Computed values

In16O23N in P1 by GGA-PBE → calculated widest gap near the Fermi level 0.618 eV, calculated gap between filled and empty levels 0.618 eV
cubic K2SiF6 in Fm-3m, Cs substituting for K, 1 in 8 by HSE06@PBE → calculated widest gap near the Fermi level 9.772 eV, calculated gap between filled and empty levels 9.772 eV; vs measured: undoped K2SiF6 (Fm-3m): optical gap 9.6 eV (powder, 7.3 K, exciton peak in synchrotron VUV luminescence excitation spectrum)
SrTiO3 in R3m, Fe_Ti, 1-in-7 replacement by HSE (remark: doubtful) → calculated widest gap near the Fermi level 2.445 eV; vs measured: undoped SrTiO3 (cubic perovskite, Pm-3m): band gap 3.2 eV
B1 ZnO, neutral V_O, 32-atom simulation cell by HSE06@PBE → calculated widest gap near the Fermi level 1.958 eV, calculated gap between filled and empty levels 1.958 eV; vs measured: undoped ZnO (wurtzite, P63mc): band gap 3.2 eV